DFT results

* CrB-type VB (Cmcm, No. 63), -2.4% uniaxial strain along [010], other dimensions held: HSE06 lowest optical-branch frequency at the BZ center (negative for an imaginary mode) 262.6 1/cm
* Zr5Nb (C2/m): HSE06 theoretical bandgap 0.00 eV
* NbNi₄Al₅ (P4/mmm, No. 123): PBEsol E_form -0.61 eV atom⁻¹
* GaAl₂P₂As (I4̄m2, No. 119), +4.5% uniaxial strain along [110], other dimensions held: M08-HX theoretical bandgap 4.03 eV
* Sr₂GaSi₃ (Pmm2, No. 25): HSE06 theoretical bandgap 0.00 eV
* YAu₂Al (Fm3̄m, No. 225): r2SCAN+rVV10 mean atomic volume 19.4 Å³ per atom
* Ba2ScSbO6 (Fm-3m): AM05 mean electronic dielectric constant ε_∞ 4.542, n_∞ (orientational average) 2.131, refractive index difference n_e − n_o 0.000
* In₂ScAl₂N₅ (R3m, No. 160), on the lattice of In2GaAl2N5: HSE06 theoretical bandgap 2.37 eV
* Na₂PbBr₄ (Cmmm, No. 65): PET-OMAD-S (machine-learned potential) shear modulus (VRH average) 6.37 GPa, E_Hill 16.32 GPa, Poisson's ratio (Voigt–Reuss–Hill average) 0.280, longitudinal wave velocity of the polycrystalline aggregate 2.184 km/s, polycrystalline transverse sound velocity 1.207 km/s, Debye temperature (elastic) 127.4 K
* TeO₂ (Fdd2, No. 43), at 10 GPa: rMS-RPBEl mean atomic volume 13.7 Å³ per atom; vs measured: TeO2 (P41212) at ambient pressure: volume 14.66 Å³/atom (diffraction)
* LaPtGe₃ (I4mm, No. 107): MACE-MPA-0 (machine-learned potential) (remark: without LO-TO splitting) ω_max(Γ) 218 1/cm
* SrCaYAgSe₄ (P2/m, No. 10), +1.6% biaxial strain in the (001) plane: r²SCAN E(ε) − E(0) 3.848 meV per atom, average in-plane stress (σ_xx + σ_yy)/2 (tensile > 0) 1.439 GPa
* Cs₂NaTaTeSe₃ (Cm, No. 8): PBEsol hole conductivity effective mass (directional harmonic mean) 0.964 m_0, shear modulus (VRH average) 5.88 GPa, E_Hill 15.45 GPa, maximum phonon frequency at Γ (simulation cell) 275.5 1/cm, alloy formation enthalpy from the I4̄2m parent compounds Cs₂NaTaSe₄ and Cs₂NaTaTe₄ -2.506 meV per atom, Poisson's ratio (Voigt–Reuss–Hill average) 0.315
* RbCdInBr₆ (P312, No. 149): r²SCAN electron effective mass 0.59 m_0
* Cu₃Ag (Cmmm, No. 65): r2SCAN+SOC E_form 0.12 eV atom⁻¹
* IrPdCuGa (F4̄3m, No. 216): PBEsol N(E) within ~0.2 eV of E_F 0.356 states/eV per atom, avg. Fermi velocity v_F 5.598 10⁵ m/s